compound, symmetry, case, functional, remark, result, experiment
BaIn2, "P6/mmm, #191", -, r2SCAN+SOC, -, "near-Fermi-level density of states (DOS, window half-width ≈ 0.4 eV) 0.605 states/eV per atom", -
TaNb5C3Se6, "Cm, #8", -, optB86b-vdW, -, "near-Fermi-level density of states (DOS, window half-width ≈ 0.4 eV) 0.253 states/eV per atom", -
NbW2AlC2, "P63/mmc, #194", -, DFT (r2SCAN), "doubtful: the average over energy may be far from the value at the Fermi level itself, and can even change the other way", "near-Fermi-level density of states (DOS, window half-width ≈ 0.4 eV) 0.506 states/eV per atom", -
Hf3Pd4Si4, "Immm, #71", -, DFT (LDA), -, "near-Fermi-level density of states (DOS, window half-width ≈ 0.4 eV) 0.345 states/eV per atom", -
Zr5CrN6, "C2/m, #12", -, DFT-PBEsol, not the ground state, "near-Fermi-level density of states (DOS, window half-width ≈ 0.4 eV) 0.382 states/eV per atom; electron spin polarization in an energy window around E_F 10.58 %; highest spin moment of any atom 2.180 μ_B", -
Ba2SrAg3In9, "Fmm2, #42", -, MS-PBEl, -, "near-Fermi-level density of states (DOS, window half-width ≈ 0.4 eV) 0.422 states/eV per atom", -
SrPdIn3Ga, "Cm, #8", [010] axis strained uniaxially by -1.5%, v2-sregTM, -, "near-Fermi-level density of states (DOS, window half-width ≈ 0.4 eV) 0.393 states/eV per atom", -
C2CuN2Se2, "P21/c, #14", at the lattice parameters of C2HgN2Se2, rVV10, -, "near-Fermi-level density of states (DOS, window half-width ≈ 0.4 eV) 0.435 states/eV per atom; electron spin polarization in an energy window around E_F -8.16 %; highest spin moment of any atom 0.155 μ_B", -
Pd3Au2Al, Cmmm, -1% biaxial strain in the (001) plane, DFT (r2SCAN), -, "near-Fermi-level density of states (DOS, window half-width ≈ 0.4 eV) 0.280 states/eV per atom; strain energy 1.015 meV per atom; avg. in-plane stress (+ = tension) -0.991 GPa", -
V2Pt3S3Se7, "P3m1, #156", -, rev-vdW-DF2, -, "near-Fermi-level density of states (DOS, window half-width ≈ 0.4 eV) 0.477 states/eV per atom; electron spin polarization in an energy window around E_F 64.51 %; highest spin moment of any atom 1.423 μ_B", -
In2Ga5PBi6, "R3m, #160", -, DFT (LDA), -, "near-Fermi-level density of states (DOS, window half-width ≈ 0.4 eV) 0.153 states/eV per atom", -
HfTi3Se8, "C2/m, #12", pressure: 1.5 GPa, revTPSS, -, "near-Fermi-level density of states (DOS, window half-width ≈ 0.4 eV) 0.261 states/eV per atom", -
CrCu3, I4/mmm, on the lattice of CrAu3, hybrid DFT (HSE06), -, "near-Fermi-level density of states (DOS, window half-width ≈ 0.4 eV) 0.266 states/eV per atom; highest spin moment of any atom 4.208 μ_B", -
MgV2O4, "R3m, #160", -, DFT-PBEsol, not the ground state, "near-Fermi-level density of states (DOS, window half-width ≈ 0.4 eV) 0.720 states/eV per atom; electron spin polarization in an energy window around E_F 28.91 %; highest spin moment of any atom 1.628 μ_B", "MgV2O4 (tetragonally distorted spinel, I-4m2): ordered moment = 0.47 μB (for V, neutron diffraction)"
W2VSnSe8, "P3m1, #156", -, r2SCAN+rVV10, -, "near-Fermi-level density of states (DOS, window half-width ≈ 0.4 eV) 0.425 states/eV per atom; electron spin polarization in an energy window around E_F 33.98 %; highest spin moment of any atom 1.454 μ_B", -
D8m Mo5Si3, -, -, DFT (r2SCAN), -, "near-Fermi-level density of states (DOS, window half-width ≈ 0.4 eV) 0.610 states/eV per atom", -
TaNbW2Co8, "P3m1, #156", [1-100] axis strained uniaxially by -4.5%, DFT (LDA), -, "near-Fermi-level density of states (DOS, window half-width ≈ 0.4 eV) 1.450 states/eV per atom", -
TlInSn2Bi2, "Pm, #6", -, hybrid DFT (HSE06), doubtful, "near-Fermi-level density of states (DOS, window half-width ≈ 0.4 eV) 0.422 states/eV per atom", -
Sc6SnGeS4, "C2/m, #12", [010] axis strained uniaxially by -2%, DFT (r2SCAN), -, "near-Fermi-level density of states (DOS, window half-width ≈ 0.4 eV) 0.503 states/eV per atom; strain energy 2.606 meV per atom; axial stress under uniaxial loading (tensile positive) -2.019 GPa", -
Sc4Mn2Fe2Si3Ge, "Pm, #6", -, DFT-PBEsol, -, "near-Fermi-level density of states (DOS, window half-width ≈ 0.4 eV) 0.759 states/eV per atom; electron spin polarization in an energy window around E_F -10.04 %; highest spin moment of any atom 1.579 μ_B", -
ZrTi4Se10, "P-3m1, #164", pressure: 4 GPa, optB86b-vdW, -, "near-Fermi-level density of states (DOS, window half-width ≈ 0.4 eV) 0.368 states/eV per atom", -
Co2CuPtPd2Si6, "Pm, #6", -, DFT-PBEsol, "doubtful: the cells may differ in a second way, such as a distortion that only some of them made, so their differences needn't come from the stated change", "near-Fermi-level density of states (DOS, window half-width ≈ 0.4 eV) 0.333 states/eV per atom", -
W4Ta3Mo9, Pm-3m, +0.8% biaxial strain in the (110) plane, DFT (r2SCAN), -, "near-Fermi-level density of states (DOS, window half-width ≈ 0.4 eV) 0.428 states/eV per atom; strain energy 2.353 meV per atom; avg. in-plane stress (+ = tension) 3.252 GPa", -
Ni5CuSb2, "R-3m, #166", "50% unlike-species pairs, R-3m ordering", DFT (r2SCAN), -, "near-Fermi-level density of states (DOS, window half-width ≈ 0.4 eV) 0.782 states/eV per atom; energy measured from that of the R-3m ordering with an unlike-pair fraction of 100% 114.8 meV per atom", -